* face-centered cubic gold, -1% biaxial strain in the (001) plane: PBE ab-plane ρ × λ 8.737 10⁻¹⁶ Ω m², ρλ product along [001] 8.636 10⁻¹⁶ Ω m², avg. in-plane stress (+ = tension) -0.692 GPa
* rock-salt potassium fluoride, at 15 GPa: PBEsol (remark: doubtful) mean coefficient of linear thermal expansion at T = 300 K 8.251 10⁻⁶/K, Gruneisen gamma at 300 K 0.981 [measured: KF (Fm-3m) at ambient pressure: Grüneisen parameter = 1.45 (298 K, thermal expansion); KF (cubic, Fm-3m) at ambient pressure: linear thermal expansion coefficient = 31.4 10⁻⁶/K]
* hcp Mg in P63/mmc, +1.5% biaxial strain in the (0001) plane: PBE (remark: without LO-TO splitting) highest-frequency Γ mode without LO–TO splitting 259 1/cm [measured: unstrained Mg (hcp, P63/mmc): highest zone-centre phonon = 7.23 THz (290 K, Γ3+ mode, from force-constant fit to measured phonon data)]
* NbTiC in No. 160: PBEsol average volume per atom 13.3 Å^3/atom
* zinc-blende cadmium sulphide, +3.6% uniaxial strain along [111]: HSE06@PBE calculated lowest direct band-gap energy E_dir 1.899 eV [measured: unstrained CdS (zincblende, F-43m): band gap = 2.4 eV (300 K, direct)]
* Nb2TaCN2 in No. 187: PBEsol (remark: doubtful) ħω_p,c 1.887 eV, ρλ product along [001] 41.52 10⁻¹⁶ Ω m²
* B2 AuY in No. 221: PBE bulk elastic modulus 86 GPa
* CsCl-type ruthenium aluminide, at 2.5 GPa: PET-OMAD-S (machine-learned potential) (remark: without LO-TO splitting) highest-frequency Γ mode without LO–TO splitting 324 1/cm
* VTaC2 in No. 187: PET-MAD-S 1.6 (machine-learned potential) arithmetic mean of the Voigt and Reuss shear moduli 105.0 GPa, Hill-averaged Young's modulus 273.6 GPa, Poisson's ratio (Voigt–Reuss–Hill average) 0.303
* fcc silver, +0.75% biaxial strain in the (001) plane: r2SCAN (remark: doubtful: the k-mesh, or the interpolation on it, may be too coarse) average volume per atom 17.3 Å^3/atom [measured: unstrained Ag (Fm-3m): volume = 16.87 Å³/atom (diffraction)]
* rock-salt lithium fluoride, +3% uniaxial strain along [001]: HSE06@PBE calculated bandgap 11.22 eV [measured: unstrained LiF (NaCl structure, Fm-3m): band gap = 13.6 eV]
* InGaAlP3 in P3m1: PET-OMAD-S+D3(BJ) (machine-learned potential) C44 31.42 GPa, Poisson's ratio (Voigt–Reuss–Hill average) 0.299, HV (empirical estimate) 5.515 GPa, longitudinal sound velocity vl (polycrystalline) 5.686 km/s, polycrystalline transverse sound velocity 3.042 km/s, elastic-constant Debye temperature TD 364.6 K